Computed values

In the lab, MoB2 (P6/mmm) shows a volume of 8.36 Å³/atom (diffraction). Calculations on β-molybdenum diboride [#166] with DFT (r2SCAN) yield a volume per atom of 9 Å3/atom. Calculations on Bi3AsS3 [#11] with r2SCAN+rVV10 yield a volume per atom of 27 Å3/atom. Calculations on Ca3NbO6 [#148] with DFT (r2SCAN) yield a volume per atom of 14 Å3/atom. Calculations on MgNiO3 [R-3] with r2SCAN+U yield a volume per atom of 9 Å3/atom. With DFT (r2SCAN), we obtain for MgP6N12H4 [#64] a volume per atom of 10 Å3/atom. Calculations on Cd2TeS [P-4m2] with r2SCAN+rVV10 yield a volume per atom of 30 Å3/atom. In the lab, PbZrO3 (Pbam) shows a volume of 14.27 Å³/atom (100 K, diffraction). Calculations on PbZrO3 [I4/mcm] with DFT (r2SCAN) yield a volume per atom of 14 Å3/atom. With r2SCAN+rVV10, we obtain for Ba5SrTe6 [#12] a volume per atom of 42 Å3/atom.